Simulation summary

crystal  symmetry  system  theory  remark  calculated smallest direct gap [eV]  measured
rhombohedral KIO3  R3m  -  r2SCAN0  -  4.90  KIO3 (P1): optical gap 4.02 eV (single crystal, 298 K, optical absorption edge)
Ruddlesden-Popper Zr2Ba3S7  P42/mnm  geometry: r2SCAN-rVV10  HSE06  -  1.65  band gap 1.28 eV (single crystal, 295 K, photoluminescence peak)
Sn3NaK3Se8  P4/nbm  geometry: r2SCAN-rVV10  PBE0  -  3.07  -
Mn3Sm2Sb4S12  C2/m  structure relaxed at the r²SCAN level  HSE06  4f levels left out  2.03  optical gap 1.5 eV
alpha-chromia  -  -  B3LYP  -  4.65  Cr2O3 (corundum, R-3c): smallest direct gap 3.2 eV (film, 300 K, UV-Vis-IR absorption)
Zn3As2 (zinc arsenide)  P42/nmc  structure relaxed at the r²SCAN level  HSE06  -  0.62  Zn3As2 (I41/acd): band gap 1.0 eV
BaZnP2O7 (barium zinc pyrophosphate)  P-1  -  HSEsol  -  6.55  -
Tl4CdI6  P4/mnc  -  r2SCAN0  -  3.69  band gap 2.8 eV
rock-salt barium telluride  Fm-3m  geometry: r2SCAN-rVV10  HSE06 with spin-orbit coupling  -  2.41  -
chalcopyrite silver aluminum sulfide  -  -  r2SCANh  -  3.21  band gap 3.13 eV (single crystal, room-temperature gap)
half-Heusler PdErSb  -  -  OFR2  4f levels left out  1.07  -
ErBiW2O9  Pnma  on the r2SCAN structure  HSE06  4f levels left out  4.36  -
TaCl4 (tantalum tetrachloride)  C2/m  -  optB88-vdW  -  1.13  -
α-dibismuth trimolybdenum dodecaoxide  -  structure relaxed at the r²SCAN level  r2SCANh  -  3.61  band gap 2.88 eV
Bi2Cs3I6Cl3  P-3m1  geometry: r2SCAN-rVV10  G0W0@r2SCAN, plus r2SCAN's shift by spin-orbit coupling  -  2.88  band gap 2.07 eV
ZnDyCsTe3  Cmcm  geometry: r2SCAN-rVV10  CAM-B3LYP  4f levels left out  4.61  band gap 2.12 eV (approximate value)
gahnite (zinc aluminate)  -  structure relaxed at the r²SCAN level  G0W0@r2SCAN, plus r2SCAN's shift by spin-orbit coupling  -  7.22  -
defect chalcopyrite In2HgTe4  -  geometry: r2SCAN-rVV10  G0W0@r2SCAN  -  1.48  band gap 0.86 eV (defect chalcopyrite, 298 K, structure assignment uncertain)
CdSiP2  I-42d  on the r2SCAN structure  HSE06  -  2.00  smallest direct gap 2.71 eV (300 K, reflectance spectra)
zinc silicate-I  -  -  r2SCAN0  -  5.98  band gap 5.4 eV (willemite)
rock-salt RbF  Fm-3m  on the r2SCAN structure  G0W0@PBE  -  9.69  band gap 10.3 eV (rock salt, mostly low-temperature values)
demicheleite-(Br) (bismuth sulfobromide)  -  -  PBE0  -  3.42  BiSBr (Pnma): smallest direct gap 2.03 eV (film, photothermal deflection spectroscopy)
CuLa3O2S3  Pnma  -  revPBE+D3  -  1.01  -
CrF2 (chromium(II) fluoride)  P21/c  -  HSE06  -  4.03  -